Simulation summary

Zn$_2$SSe (No. 115) | DFT (PBE) | atomic volume: 21.8 Å^3/atom
MoW$_3$O$_{12}$ (No. 25), uniaxial strain ∥ [010]: +2.4% | PET-OMAD-S (machine-learned potential) | energy relative to the unstrained structure: 5.023 meV/atom | σ (uniaxial, tension positive): 4.873 GPa
TaWC2 (P4/mmm), +1.5% biaxial strain in the (001) plane, other dimensions held | DFT (PBEsol) (remark: doubtful) | energy relative to the unstrained structure: 13.81 meV/atom
LaAgO3 (Pm-3m) | WC | mean density of states in a window of roughly ±0.2 eV centred on E$_F$: 0.177 states/eV per atom
Ge2SiC (R3m) | r2SCAN+rVV10 | mean density of states in a window of roughly ±0.2 eV centred on E$_F$: 0.299 states/eV per atom | average Fermi velocity: 7.556 10⁵ m/s
Mn$_2$SrBaO$_5$ (No. 26), ferromagnetic order | HSE06 hybrid DFT | computed band gap: 1.41 eV
In$_2$AsSb (No. 156), pressurized to 1.5 GPa | optB88-vdW | atomic volume: 32.3 Å^3/atom
FePd (No. 123) | BLYP | magnetic moment: 1.49 Bohr magnetons per atom; vs expt.: Fe0.5Pd0.5 (alloy, Fm-3m): saturation moment per atom = 1.586 μB
zinc-blende AlP (No. 216), under biaxial strain of +2.4% in the (110) plane, other dimensions fixed | DFT (PBE) | frequency of the lowest Γ-point optical mode (negative values denote imaginary frequencies): 398.1 cm⁻¹
Sn$_3$HfO$_8$ (No. 111), pressurized to 2 GPa | SCAN | atomic volume: 11.0 Å^3/atom
gamma′-Co$_3$Ti | rSCAN (remark: doubtful) | mean density of states in a window of roughly ±0.2 eV centred on E$_F$: 0.800 states/eV per atom | average Fermi velocity: 2.922 10⁵ m/s | near-E$_F$ spin polarization: -91.39 % | highest spin moment of any atom: 1.273 μ_B
Ni5Ga3 (Cmmm) | DFT (PBE) | lattice parameter along the a axis: 6.777 Å | cell parameter along the b axis: 7.551 Å | c lattice constant: 3.751 Å | D$_{calc}$: 8.696 g/cm³ | mean nearest-neighbor separation: 2.474 Å | minimum distance from Ga to its nearest neighbors: 2.415 Å; vs expt.: a = 6.72, b = 7.53, c = 3.77 Å (diffraction, on the paper's own axes)
ZrFe$_2$BaO$_6$ (No. 123) | PET-OMat-S (machine-learned potential) (remark: without LO-TO splitting) | maximum zone-center phonon frequency (no LO-TO splitting): 774 cm⁻¹
Ni$_2$Co$_5$Fe$_7$ (No. 65) | MEAM (force field) | bulk modulus K: 203 GPa
Ga$_3$InSc$_2$N$_6$ (No. 6) | PET-OMat-S (machine-learned potential) (remark: without LO-TO splitting) | maximum zone-center phonon frequency (no LO-TO splitting): 617 cm⁻¹
Fe7Co (P-6m2) | MACE-MPA-0 (machine-learned potential) | C44: 28.16 GPa | ν (Hill average): 0.163 | longitudinal sound velocity v$_l$ (polycrystalline): 2.942 km s⁻¹ | polycrystalline shear wave velocity: 1.867 km s⁻¹ | Debye temperature from elastic wave velocities: 274.3 K
HgGeSe$_2$ (No. 31), (001)-plane biaxial strain: -2.4% | PW91 (remark: doubtful) | computed band gap: 0.00 eV
AlAuZnO$_4$ (No. 160), pressurized to 4 GPa | DFT (PBEsol) | mean density of states in a window of roughly ±0.2 eV centred on E$_F$: 0.309 states/eV per atom
SnMgO$_2$ (No. 105) | r2SCAN+D3(BJ)-ATM | relative energy E$_{rel}$ (reference: Imma ordering): 20.98 meV/atom
NbTaSi$_2$ (No. 166) | r2SCAN meta-GGA | lattice parameter along the a axis: 3.632 Å | c lattice constant: 17.77 Å | D$_{calc}$: 8.102 g/cm³ | mean nearest-neighbor separation: 2.565 Å | minimum distance from Si to its nearest neighbors: 2.563 Å | longest Si–X distance (X = first-shell neighbor): 2.570 Å
ZnCdSSe (No. 156) | DFT (PBEsol) | atomic volume: 23.5 Å^3/atom
GaInP$_2$ (No. 156) | PET-OMat-S+D3(BJ) (machine-learned potential) | atomic volume: 22.8 Å^3/atom
Ni$_3$PdRu$_4$Si$_4$ (No. 6), under uniaxial strain of +1% in the [010] direction, other dimensions fixed | LAK | mean density of states in a window of roughly ±0.4 eV centred on E$_F$: 0.654 states/eV per atom
MnP-type NiGe, uniaxial strain ∥ [100]: -1.5% | r2SCAN meta-GGA | computed band gap: 0.00 eV
TiZrS$_2$Se$_2$ (No. 6), (100)-plane biaxial strain: +2.4% | PBE+D3(BJ) (remark: doubtful) | mean density of states in a window of roughly ±0.2 eV centred on E$_F$: 0.091 states/eV per atom
Ti$_3$B$_2$Si (No. 194), cell parameters taken from Ti$_3$C$_2$Si | DFT (PBE) | mean density of states in a window of roughly ±0.4 eV centred on E$_F$: 0.550 states/eV per atom
AlGa$_3$In$_4$N$_8$ (No. 156) | GFN1-xTB (tight binding) | bulk modulus K: 87 GPa
MnO2 (P42nm), -3% biaxial strain in the (001) plane | DFT (PBE) (remark: doubtful) | energy relative to the unstrained structure: 21.36 meV/atom
NaLiAs2Se4 (Cm), -2% uniaxial strain along [010] | DFT (PBEsol) | atomic volume: 22.2 Å^3/atom
GeSi$_5$N$_8$ (No. 6), uniaxial strain ∥ [010]: +1.5% | PBE+D3 | computed band gap: 3.66 eV
Zn3GaAlO6 (R3m), +3% uniaxial strain along [0001], other dimensions held | SevenNet-0 (machine-learned potential) | energy relative to the unstrained structure: 8.265 meV/atom | σ (uniaxial, tension positive): 7.705 GPa
Cu2SnS3 (Cc), +1.6% biaxial strain in the (100) plane | MACE-MPA-0 (machine-learned potential) | energy relative to the unstrained structure: 3.823 meV/atom | average in-plane stress (σ$_{xx}$ + σ$_{yy}$)/2 (tensile > 0): 1.837 GPa